Computed values

trirutile MgSb2O6 | GGA-PBEsol | volume: 11.3 Å³ per atom [experimental value: volume 10.97 Å³/atom (diffraction)]